compound, symmetry, case, lab value, method, remark, result
monoclinic Sr2MgB2O6, No. 12, +1.5% biaxial strain in the (010) plane, "unstrained Sr2MgB2O6 (C2/m): optical gap = 7.21 eV (single crystal, UV cut-off edge in transmission)", GLLB-SC, -, calculated E_gap 8.08 eV
tetragonal Ga4NPAs2, No. 82, -, -, r2SCAN meta-GGA, -, calculated E_gap 0.80 eV
trigonal AlBNAs, No. 156, -, -, rev-vdW-DF2, without LO-TO splitting, highest optical phonon frequency at Γ 1067 cm-1
cubic MoO2, No. 225, -, MoO2 (P21/c): volume = 10.83 Å³/atom (diffraction), PET-OMat-S (machine-learned potential), -, mean atomic volume 10.4 Å^3/atom
tetragonal Cs3CoBr5, No. 140, -1% biaxial strain in the (001) plane, -, DFT-LDA, -, total magnetic moment per atom 0.33 μB/atom
L10 AgAu, P4/mmm, -, -, DFT (PBEsol), -, mean density of states in a window of roughly ±0.2 eV centred on E_F 0.280 states/eV per atom; mean Fermi speed 12.33 10⁵ m/s
orthorhombic ZrHfO4, No. 65, on the lattice of ZrGeO4, -, GW (G₀W₀@PBE), -, calculated E_gap 5.73 eV
RuNiSi2, P21, +0.8% biaxial strain in the (100) plane, -, DFT-LDA, -, mean atomic volume 11.9 Å^3/atom